Q: What does HISS+SOC give for the (100) surface of LaAgO (space group P4/nmm) (8.0 Å film) (remark: doubtful: the gap is so narrow that the bands may be crossed or inverted)?
A: The calculated minimum direct energy gap is 0.096 eV.

Task: estimate the DFT-r2SCAN result for Al_Sn (site 2 of 2) in orthorhombic ordered Sn₀.₂₅Si₀.₂₅Ge₀.₅ (space group Pmc2₁, orthorhombic) (1/8 substitution).
Answer: unit-cell parameter a 4.072 Å, b-axis length 8.237 Å, lattice parameter c 11.67 Å, doped-site bond distance d_avg, averaged over the 4 nearest neighbours 2.455 Å and change in average atomic volume -1.390 %

Q: What does DFT-PBEsol give for a (11-20) thin film of NiSi₂Sr (~10 Å thick, indexed on the ordered crystal's axes, outermost Ni replaced by Pd)?
A: The average nearest-neighbour interatomic distance is 2.520 Å, the distance between the outermost atomic planes is 8.366 Å and the minimum distance d_min from a substitution site to any atom in the rest of the slab is 2.368 Å.

Task: estimate the DD-RSH-CAM result for La_Sr in orthorhombic CCsFO₃Sr (space group Amm2, orthorhombic) (1/4 substitution).
Answer: calculated E_gap (HOMO-LUMO) 0.000 eV

Q: What does r2SCAN+rVV10 give for tetragonal GeNi₂SbZr₂ (1 1 0) (space group I-42d, tetragonal) (4.2 Å thick)?
A: The surface energy σ is 1.91 J/m².

Q: What does r2SCAN+D3(BJ) give for rhombohedral Sb₄Se₃ (space group R-3m, rhombohedral)?
A: The unit-cell parameter a is 4.116 Å and the lattice parameter c is 40.46 Å.

Q: What does DFT-HSE06 give for trigonal MnO₆SrTe (space group P312, trigonal)?
A: The unit-cell parameter a is 5.065 Å, the lattice parameter c is 5.427 Å, the density is 5.042 g/cm³, the average nearest-neighbour interatomic distance is 1.970 Å and the minimum nearest-neighbour distance is 1.896 Å.

Task: estimate the DFT-HSE06 result for neutral P_Co in tetragonal Co₂GePSr (space group I4mm, tetragonal) (25-atom supercell, referenced to the pure elements) (remark: doubtful: it includes the strain energy of another functional's geometry).
Answer: E_f 1.64 eV

Task: estimate the PET-MAD-S 1.6 (machine-learned potential) result for tetragonal CN₂Ti₆ (space group P4₂/mnm, tetragonal).
Answer: B0 194 GPa

Q: What does DFT-PBEsol give for TiCo3Al2 (space group P4/mmm)?
A: The density of states N(E) averaged over approximately EF ± 0.4 eV is 0.637 states/eV per atom, the spin polarization around the Fermi energy is 7.40 % and the largest on-site spin moment is 0.364 μ_B.

Task: estimate the DFT-PBEsol result for cubic PaO₂ (protactinium(IV) oxide) (space group Fm-3m, cubic).
Answer: unit-cell parameter a 5.392 Å
Experiment gives PaO2 (Fm-3m) a = 5.505 Å (diffraction).

Q: What does DFT-HSE06 give for rhombohedral CdRhYZn₃ (space group R3m, rhombohedral)?
A: The calculated bandgap is 0.36 eV.

Q: What does DFT-HSE06 give for YScO3 (space group Imma)?
A: The calculated widest gap in the density of states around EF is 5.232 eV and the calculated E_gap (HOMO-LUMO) is 5.232 eV.
When YScO3 (amorphous) is measured, the band gap is 6.0 eV (film).

Q: What does revTPSS give for the (11-20) surface of Al4P3As (space group P3m1) (9.7 Å film) (remark: doubtful: it includes the strain energy of another functional's geometry)?
A: The surface energy σ is 0.78 J/m².

Task: estimate the r2SCAN+rVV10 result for Sb_Se in triclinic Al₂HgSeTe₃ (space group P1, triclinic) (1/5 substitution).
Answer: net spin magnetization integrated over the cell 1 μ_B and largest on-site spin moment 0.329 μ_B

Q: What does MEAM (force field) give for trigonal Co₅Pd (space group P-3m1, trigonal)?
A: The cell volume per atom is 11.8 Å3/atom.

Task: estimate the optB88-vdW result for monoclinic BaCrCuTe₃ (0 1 0) (space group P2₁/m, monoclinic) (4.2 Å thick) (remark: doubtful: it includes the strain energy of another functional's geometry).
Answer: surface energy σ 0.50 J/m²

Q: What does DFT-HSE06 give for In substituting for Bi in Ba4ScBi3O12 (space group Im-3m) (1 in 6) (remark: doubtful: the cells may differ in a second way, such as a distortion that only some of them made, so their differences needn't come from the stated change)?
A: The density of states N(E) averaged over approximately EF ± 0.4 eV is 0.008 states/eV per atom.

Task: estimate the DFT-r2SCAN result for Y substituting for Ba in NaBaCoH6 (space group F-43m) (1 in 4) (remark: doubtful: the moment doesn't fit the electron count, so bands are partly filled on this k-mesh).
Answer: net spin magnetization integrated over the cell 0.556 μ_B and largest on-site spin moment 0.096 μ_B

Q: What does r2SCAN+rVV10 give for tetragonal GaPdRhZn (1 1 0) (space group P4mm, tetragonal) (10.7 Å thick)?
A: The surface energy σ is 1.66 J/m².

Task: estimate the optB88-vdW result for orthorhombic ordered Ba₀.₅Sr₀.₅RuO₃ (space group Imm2, orthorhombic) (remark: doubtful: it includes the strain energy of another functional's geometry).
Answer: mixing enthalpy with respect to Imma SrRuO₃ and Imma BaRuO₃ 11.85 meV per atom

Q: What does r2SCAN+SOC give for Y2RhSi2 (space group C2/m)?
A: The density of states N(E) averaged over approximately EF ± 0.4 eV is 0.586 states/eV per atom.

Task: estimate the DFT-r2SCAN result for Li substituting for Cu in RuCu2Al6 (space group P-3m1) (1 in 8).
Answer: unit-cell parameter a 4.052 Å, lattice parameter c 10.30 Å, doped-site bond distance d_avg, averaged over the 8 nearest neighbours 2.642 Å and change in average atomic volume 1.186 %

Task: estimate the DFT-HSE06 result for Sn_Al in cubic AlCu₄Zr (space group F-43m, cubic) (1/4 substitution).
Answer: density of states N(E) averaged over approximately EF ± 0.4 eV 0.502 states/eV per atom

Q: What does r2SCAN+rVV10 give for a neutral Fe-on-Si antisite in Mn4Fe2GeSi (space group P-4m2) (32-atom cell, from the pure elements)?
A: The E_f is 1.14 eV.

Q: What does vdW-DF-cx give for an isolated sheet of monoclinic BrCl₂Tl (space group Cm, monoclinic) (number of layers: 2) (remark: doubtful)?
A: The ionization energy is 7.12 eV.

Q: What does DFT-r2SCAN give for Zr_Y in B2 InY (space group Pm-3m, cubic) (1/16 substitution)?
A: The substitution energy E_sub is 0.97 eV.

Q: What does DFT-r2SCAN give for a neutral Sr vacancy in Sr2Ir5Ge4 (space group Fmmm) (33-atom cell, from the pure elements)?
A: The E_f is 3.57 eV.

Q: What does DFT-r2SCAN give for neutral V_O (next to 2 Al) in tetragonal Ba₂AlNbO₆ (barium aluminum niobate) (space group P4/mmm, tetragonal) (supercell size: 40 atoms)?
A: The average outward breathing displacement of the defect's nearest neighbours is 0.246 Å and the largest host-atom relaxation distance is 0.246 Å.

Q: What does BEEF-vdW give for Cd_Al in tetragonal AlIr₄La₂Sn₃ (space group P-4m2, tetragonal) (1/4 substitution) (remark: doubtful: it includes the strain energy of another functional's geometry)?
A: The substitution energy E_sub is 1.12 eV.

Q: What does PET-OMat-S (machine-learned potential) give for a neutral Ge-on-Fe antisite (site 2 of 2) in MnFe6Ge (space group P-6m2) (24-atom cell, from the pure elements)?
A: The E_f is 0.08 eV.

Task: estimate the DFT-HSE06 result for HfTa2MoC4 (space group I-4m2).
Answer: density of states N(E) averaged over approximately EF ± 0.4 eV 0.310 states/eV per atom